| Formula | Space group | Case | Method | Remark | Result | experiment |
|---|---|---|---|---|---|---|
| (100) MoWNb surface | I4mm, no. 107 | 11.1 Å thin film | HSE | - | electronic density of states near the Fermi level (within about 0.2 eV) 0.608 states/eV per atom | - |
| ordered RbAl$_{0.25}$In$_{0.75}$BiH | P3m1, no. 156 | - | HSE | - | formation enthalpy -0.29 eV atom⁻¹ | - |
| AcOCl | P4/nmm, no. 129 | neutral V$_{\mathrm{Ac}}$, 24-atom simulation cell, with respect to the elemental phases | r²SCAN | - | formation energy E$_{f}$ 14.23 eV | - |
| wurtzite CdS | P63mc | Zr substituting for Cd, 1 in 18 | HSE | doubtful: it includes the strain energy of another functional's geometry | substitutional energy 0.27 eV | - |
| V4O9Br | P1 | far pair | GGA-PBEsol | - | net spin magnetization integrated over the cell 2 Bohr magnetons; largest atomic spin magnetic moment 0.358 Bohr magnetons | - |
| MoCrTi$_{2}$C$_{4}$ | P$\bar{1}$, no. 2 | neutral Ti$_{\mathrm{Cr}}$, 32 atoms per supercell | HSE | - | electronic density of states near the Fermi level (within about 0.4 eV) 0.192 states/eV per atom; spin polarization near the Fermi level -11.49 %; net spin magnetization integrated over the cell 2.332 Bohr magnetons; largest atomic spin magnetic moment 2.378 Bohr magnetons | - |
| stannite CdCu$_{2}$GeSe$_{4}$ | - | Mg$_{\mathrm{Cu}}$, 1 of 8 replaced | r²SCAN | - | computed maximum gap around the Fermi energy 0.453 eV; computed E$_{LUMO}$ − E$_{HOMO}$ 0.000 eV | undoped CdCu2GeSe4 (I-42m): band gap 1.29 eV (300 K) |
| Zr$_{3}$Ba$_{2}$O$_{8}$ | C2/m, no. 12 | - | OFR2 | - | volume 16.3 Å³ per atom | - |
| ordered Ga$_{0.625}$Al$_{0.375}$Sb | Cm, no. 8 | Te$_{\mathrm{Sb}}$ (site 2 of 8), 1 of 24 replaced | LDA | doubtful: it includes the strain energy of another functional's geometry | substitutional energy 0.26 eV | - |
| stannite ZnCu$_{2}$GeSe$_{4}$ | - | Fe$_{\mathrm{Zn}}$, 1 of 4 replaced | r²SCAN | - | net spin magnetization integrated over the cell 4 Bohr magnetons; largest atomic spin magnetic moment 3.334 Bohr magnetons | - |
| Ga$_{4}$In$_{2}$PAs$_{5}$ | P3m1, no. 156 | Ge$_{\mathrm{In}}$ (next to 1 As and 3 P), 1 of 8 replaced | HSE | doubtful | net spin magnetization integrated over the cell 0.000 Bohr magnetons; largest atomic spin magnetic moment 0.000 Bohr magnetons | - |
| LaRh2NiGa4 | R-3m | neutral Ga-on-Ni antisite, 32-atom cell | HSE12 | - | electronic density of states near the Fermi level (within about 0.4 eV) 0.365 states/eV per atom | - |
| La6CoZn2 | P-62m | Cd substituting for Zn, 1 in 6 | GGA-PBEsol | - | electronic density of states near the Fermi level (within about 0.4 eV) 1.177 states/eV per atom | - |
| ordered Ga$_{0.75}$Al$_{0.25}$P$_{0.75}$As$_{0.25}$ | Pmm2, no. 25 | neutral V$_{\mathrm{Al}}$ (next to 2 As and 2 P), 32 atoms per supercell | HSE | - | computed maximum gap around the Fermi energy 1.315 eV; computed E$_{LUMO}$ − E$_{HOMO}$ 0.000 eV | - |
| Ti$_{2}$TaSr$_{3}$O$_{9}$ | P$\bar{3}$m1, no. 164 | neutral Ta$_{\mathrm{Ti}}$, 45-atom simulation cell, with respect to the elemental phases | MACE-MPA-0 (machine-learned potential) | - | formation energy E$_{f}$ 1.61 eV | - |
| Ta3Nb2C5 | Immm | (010) surface, 6.7 Å film | r²SCAN | doubtful | electronic density of states near the Fermi level (within about 0.2 eV) 0.286 states/eV per atom | - |
| Se$_{18}$S$_{8}$I | C2, no. 5 | middle pair | PET-OMat-S+D3(BJ) (machine-learned potential) | - | pairwise interaction energy ΔE$_{int}$ (positive = repulsive) 0.027 eV | - |
| NbTa$_{5}$ | R$\bar{3}$m, no. 166 | - | HISS | - | speed of sound (longitudinal, polycrystalline) 4.505 km s⁻¹; transverse wave speed c$_{T}$ in a polycrystalline solid 2.160 km s⁻¹; Debye temperature from elastic constants 273.7 K | - |
| In$_{3}$NAsSb | Imm2, no. 44 | Cd$_{\mathrm{In}}$ (site 1 of 3), 1 of 15 replaced | r2SCAN+SOC | doubtful: it includes the strain energy of another functional's geometry | substitutional energy 0.01 eV | - |
| Sr2Ir2CuSi3 | Amm2 | neutral O interstitial, 32-atom cell, from the pure elements | r²SCAN | - | formation energy E$_{f}$ -3.47 eV | - |
| KBPO$_{4}$F | Cc, no. 9 | Ga$_{\mathrm{B}}$, 1 of 6 replaced | DD-r2SCANH | - | computed maximum gap around the Fermi energy 10.42 eV; computed E$_{LUMO}$ − E$_{HOMO}$ 10.42 eV | - |
| HfCuSn | P4/nmm | - | vdW-DF3-opt2 | - | electronic density of states near the Fermi level (within about 0.4 eV) 0.418 states/eV per atom | - |
| Co$_{3}$RbO$_{6}$ | - | (010)-cut slab, about 13 Å thick, orientation given in the ordered crystal's axes, with rhodium in place of the outermost cobalt | HSE12 | - | ionization energy 4.84 eV | - |
| V$_{2}$Mg$_{3}$O$_{8}$ | Cmce, no. 64 | Hf$_{\mathrm{V}}$, 1 of 4 replaced | B3PW91 | - | computed maximum gap around the Fermi energy 3.487 eV; computed E$_{LUMO}$ − E$_{HOMO}$ 0.859 eV; net spin magnetization integrated over the cell 1 Bohr magnetons; largest atomic spin magnetic moment 0.335 Bohr magnetons | undoped V2Mg3O8 (Cmce): optical gap 3.85 eV (fundamental absorption boundary, optical absorption) |